Task: estimate the MACE-MPA-0 (machine-learned potential) result for Sc₅Ga₃O₁₂ [R3, No. 146].
Answer: cell volume per atom 11.2 A^3/atom

Task: estimate the PET-OMAD-S (machine-learned potential) result for ordered Cs₀.₅Rb₀.₅CuHfN₂ [I4̄2m, No. 121].
Answer: cell volume per atom 18.5 A^3/atom

Q: What does DFT (PBEsol) give for CsRb3IrCuC4 [P3m1]?
A: The cell volume per atom is 26.0 A^3/atom.

Q: What does DFT (PBEsol) give for ordered Al₀.₅In₀.₅N [P4/mmm, No. 123]?
A: The cell volume per atom is 10.7 A^3/atom.

Task: estimate the DFT (PBE) result for LiCl [P6₃mc, No. 186].
Answer: cell volume per atom 21.1 A^3/atom
Experiment gives LiCl (Fm-3m) a volume of 17.00 Å³/atom (diffraction).

Task: estimate the PET-OMat-S (machine-learned potential) result for Ga₃P₂N [Cmc2₁, No. 36].
Answer: cell volume per atom 17.3 A^3/atom

Task: estimate the r2SCAN meta-GGA result for ordered Hf₀.₅Zr₀.₅N [P6̄m2, No. 187].
Answer: cell volume per atom 11.8 A^3/atom

Task: estimate the optB88-vdW result for Ti [Im-3m].
Answer: cell volume per atom 17.0 A^3/atom
Measurements on Ti (Im-3m) find a volume of 17.68 Å³/atom (298 K, diffraction).

Task: estimate the DFT-LDA result for TaNb3O10 [Pm].
Answer: cell volume per atom 16.7 A^3/atom

Q: What does DFT (PBEsol) give for ordered Al₀.₅Ga₀.₅BN₂ [Amm2, No. 38]?
A: The cell volume per atom is 8.2 A^3/atom.

Q: What does PET-OMAD-S+D3(BJ) (machine-learned potential) give for ordered Bi₂S₁.₅Te₁.₅ [C2/m, No. 12]?
A: The cell volume per atom is 28.5 A^3/atom.

Task: estimate the PET-MAD-S 1.6 (machine-learned potential) result for MgPd₃N₃F₃ [Pm, No. 6].
Answer: cell volume per atom 13.0 A^3/atom

Task: estimate the DFT (PBEsol) result for ordered LiAl₀.₅Ga₀.₅C [P4̄m2, No. 115] (remark: doubtful).
Answer: cell volume per atom 9.9 A^3/atom

Q: What does PET-OMat-S (machine-learned potential) give for spinel ZnIn₂O₄ [Fd3̄m, No. 227]?
A: The cell volume per atom is 13.2 A^3/atom.

Task: estimate the RPBE result for rock-salt NbC [Fm3̄m, No. 225].
Answer: cell volume per atom 11.6 A^3/atom
When it is measured, the volume is 11.16 Å³/atom (diffraction).

Task: estimate the r²SCAN+D3(BJ) result for NbW2ReS8 [Pmm2].
Answer: cell volume per atom 18.0 A^3/atom